Simulation summary

crystal	space group	system	functional	remark	result	expt.
tetragonal LiBO$_2$	-	-1.5% uniaxial strain along [001], other dimensions held	DFT (PBEsol)	doubtful: the pseudopotential, basis or grid may have caused an error	lowest optical phonon at the zone centre (negative if imaginary) 299.0 cm⁻¹	-
ordered Ge$_{0.25}$Si$_{0.75}$	No. 156	-1.2% biaxial strain in the (0001) plane	RPBE	-	energy relative to the unstrained cell 3.947 meV/atom; mean in-plane stress, positive in tension -2.471 GPa	-
ZrKPBr$_2$	No. 187	-	DFT (PBE)	-	mean electron mass 0.83 electron masses	-
CrBi$_2$VO$_6$	No. 15	-	PBE+U	-	energy of formation -2.0 eV per atom	-
BiAsO4	P-4m2	-	WC	-	density of states within about 0.2 eV of the Fermi level 0.514 states/eV per atom	-
HfTiC	R3m	-	MACE-MPA-0 (machine-learned potential)	-	lowest optical phonon at the zone centre (negative if imaginary) 156.8 cm⁻¹	-
Mo$_3$TiGe$_8$	No. 6	-1% uniaxial strain along [100]	DFT (PBEsol)	-	longest distance from Mo to its first shell of neighbours 2.884 Å; mean transverse strain 0.272 %	-
CdCl2-type NiCl$_2$	No. 166	-3% biaxial strain in the (0001) plane	PBE+D3(BJ)	-	largest spin moment on one atom 1.431 μB; energy relative to the unstrained cell 14.67 meV/atom; mean in-plane stress, positive in tension -3.952 GPa	unstrained NiCl2 (CdCl2 type, R-3m): ordered moment 2.11 μB (for Ni)
CoMn	No. 187	-	MEAM (force field)	-	volume 11 Å³ per atom	-
TeO$_2$Se	No. 123	on the lattice of WO2Se	PBEsol+U	-	computed band gap 0.0 eV	-
Sb	Cmce	at 2 GPa	PBE+D3(BJ)	-	volume 28 Å³ per atom	Sb (R-3m) at ambient pressure: volume 30.20 Å³/atom (diffraction)
ordered Cd$_{0.75}$Zn$_{0.25}$Se$_{0.75}$Te$_{0.25}$	No. 156	-	HSE06 hybrid DFT	-	computed smallest direct gap 1.522 eV	-
rocksalt MnS	-	on the lattice of CdS	PBE+SOC	-	computed band gap 0.0 eV	-
RuTiPb$_2$O$_6$	No. 123	-	r2SCAN meta-GGA	doubtful	energy of formation -1.8 eV per atom	-
SnAlPr	No. 109	+3% biaxial strain in the (001) plane, other dimensions held	DFT (PBE)	-	density of states within about 0.2 eV of the Fermi level 2.243 states/eV per atom; spin polarisation near the Fermi level 83.54 %; largest spin moment on one atom 2.176 μB; energy relative to the unstrained cell 15.10 meV/atom; mean in-plane stress, positive in tension 2.957 GPa	-
PtHfS$_4$	No. 10	-1.2% biaxial strain in the (100) plane	optB88-vdW	-	computed band gap 0.7 eV	-
ordered Cd$_{0.5}$Zn$_{3.5}$NiO$_5$	No. 156	-	r2SCAN meta-GGA	-	computed gap between filled and empty bands at the mesh's k-points, which can be wider than the band gap (0 if under 0.1 eV) 0.00 eV	-
hexagonal-diamond Ge	No. 194	-0.75% biaxial strain in the (0001) plane	Tersoff (force field)	-	lowest optical phonon at the zone centre (negative if imaginary) 112.6 cm⁻¹	-
MgNi$_2$Ge	No. 225	-	r2SCAN meta-GGA	-	density of states within about 0.2 eV of the Fermi level 0.503 states/eV per atom; mean Fermi velocity 6.085 10⁵ m/s	-
NbAs	No. 187	-	PBE+D3(BJ)-ATM	-	volume 17 Å³ per atom	NbAs (I41md): volume 17.39 Å³/atom (diffraction)
Sn$_2$ZrBa$_3$O$_9$	No. 164	-	r2SCAN meta-GGA	-	volume 14 Å³ per atom	-
ordered MoS$_{1.5}$Te$_{0.5}$	No. 31	-	PBE+D3(BJ)	doubtful	mean electron mass 0.53 electron masses	-
Sn$_2$K$_2$Se$_5$	No. 15	-	DFT (PBEsol)	-	volume 30 Å³ per atom	-
tetragonal GeO$_2$	-	-	r2SCAN meta-GGA	-	volume 9 Å³ per atom	volume 9.21 Å³/atom (diffraction)
ordered Sc$_{0.75}$Al$_{0.25}$N	No. 215	-0.75% uniaxial strain along [110]	GLLB-SC	-	mean electron mass 0.44 electron masses	-
Al$_6$Co$_2$RhRu$_3$	No. 65	-0.8% biaxial strain in the (001) plane	BLYP	-	density of states within about 0.4 eV of the Fermi level 0.554 states/eV per atom	-
AgCoSi$_2$	No. 31	-	DFT (PBEsol)	-	density of states within about 0.2 eV of the Fermi level 0.403 states/eV per atom	-
osbornite (TiN)	-	+1% uniaxial strain along [001], other dimensions held	GFN1-xTB (tight binding)	-	lowest optical phonon at the zone centre (negative if imaginary) 258.1 cm⁻¹	-
ordered Cs$_{0.5}$Na$_{1.5}$MnF$_6$	No. 115	-	PBE+U	-	largest spin moment on one atom 2.970 μB	-
Pb3ZrHf2O9	Cmm2	-	PBE+rVV10L	-	computed smallest direct gap 2.498 eV	-
ordered GaSe$_{0.5}$S$_{0.5}$	-	2D sheet	HSE06@PBE	-	computed band gap 2.8 eV	-
Sr$_2$SbTaO$_6$	No. 123	-	DFT (PBE)	-	energy of formation -2.4 eV per atom	-